First-principles data

NaO₄I [C2/c] / MACE-MPA-0 (machine-learned potential) / average volume per atom 16.0 Å³/atom [measured: NaO4I (I41/a): volume = 14.18 Å³/atom (diffraction)]
Hf₂Ta₃ [C2/m] / DFT (r2SCAN) / average volume per atom 19.6 Å³/atom
TiIrGe [P-6m2] / PET-MAD-S 1.6 (machine-learned potential) / average volume per atom 15.2 Å³/atom
Rb₂Mg₂BiAs [Imma] / DFT (r2SCAN) / average volume per atom 32.6 Å³/atom
Ti₃In [P4/mmm] / DFT (PBEsol) / average volume per atom 17.6 Å³/atom
Na₂AgI₂Cl [Immm] / DFT (r2SCAN) / average volume per atom 28.9 Å³/atom
LaYGa2Al2 [P-3m1] / DFT (r2SCAN) / average volume per atom 23.1 Å³/atom
ordered La₂Hf₀.₅Zr₀.₅RuAs₂O₂ [I4̄2m] / TM / average volume per atom 18.9 Å³/atom
Ba₄AuAg₂ [C2/m] / DFT (PBEsol) / average volume per atom 39.0 Å³/atom
La₄GaSb [C2/c] / MACE-MPA-0 (machine-learned potential) / average volume per atom 31.1 Å³/atom
Mg₅VRh₆ [Cmmm] / DFT (r2SCAN) / average volume per atom 14.5 Å³/atom
HfLi₄Hg [C2/m] / AM05 / average volume per atom 17.8 Å³/atom
Hf₆FeAs₂ [P6̄2m] / DFT (r2SCAN) / average volume per atom 18.6 Å³/atom
Pd₃AuCu [C2/c] / DFT (PBEsol) / average volume per atom 14.6 Å³/atom
ordered BaAs₁.₅P₁.₅ [Cm] / hybrid DFT (HSE06) / average volume per atom 26.5 Å³/atom
Ru₃Ir [P6̄m2] / DFT (r2SCAN) / average volume per atom 13.7 Å³/atom
L12 Ni3Fe [Pm-3m] / PET-OMat-S (machine-learned potential) / average volume per atom 11.0 Å³/atom [measured: volume = 11.14 Å³/atom (diffraction)]
Sc₂Te₃ [Fddd] / MACE-MPA-0 (machine-learned potential) / average volume per atom 30.8 Å³/atom [measured: volume = 29.41 Å³/atom (298 K, diffraction)]
ordered In₀.₂Al₀.₆Ga₀.₂Sb [Cm] / DFT (PBEsol) / average volume per atom 30.1 Å³/atom
Al₃PAs₂ [C2] / r2SCAN+rVV10 / average volume per atom 21.9 Å³/atom
PdAu₆In₂ [C2/m] / PET-OMat-S (machine-learned potential) / average volume per atom 18.4 Å³/atom
Nb3Mo [Fmmm] / SG4 / average volume per atom 16.8 Å³/atom
Cd5SeTe4 [Imm2] / DFT (PBEsol) / average volume per atom 32.9 Å³/atom
SrAgCuGe₂ [F222] / MACE-MPA-0 (machine-learned potential) / average volume per atom 20.8 Å³/atom